Computed values

Compound & Symmetry & measured & Theory & Result \\
\hline
LiTl$_{2}$MoF$_{6}$ & Fm-3m & - & r2SCAN+U & electron band mass 0.46 mₑ \\
La$_{3}$Au$_{3}$Sb$_{4}$ & I-43d & smallest direct gap = 0.7 eV (polycrystal, optical reflectivity), band gap = 0.15 eV (polycrystal, optical reflectivity) & HSE06 & calculated lowest direct bandgap 1.04 eV; calculated band gap including spin-orbit coupling 0.76 eV; calculated smallest direct gap including spin–orbit coupling (SOC) 0.91 eV \\
Ca$_{2}$YAgTe$_{4}$ & P2/m & - & r2SCAN+SOC & spin-splitting energy ΔE (VB) 0.00 meV; spin-splitting parameter α of the valence band 0.00 eV Å; conduction-band spin splitting 0.00 meV; spin-splitting coefficient α$_{CB}$ 0.00 eV Å \\
BaMg$_{2}$Ag$_{3}$ & Cmcm & - & r2SCAN & spectral width of the hyperbolic regime 0.00 eV; mean ε2 over 800–2500 nm (interband only, no Drude term) 47 \\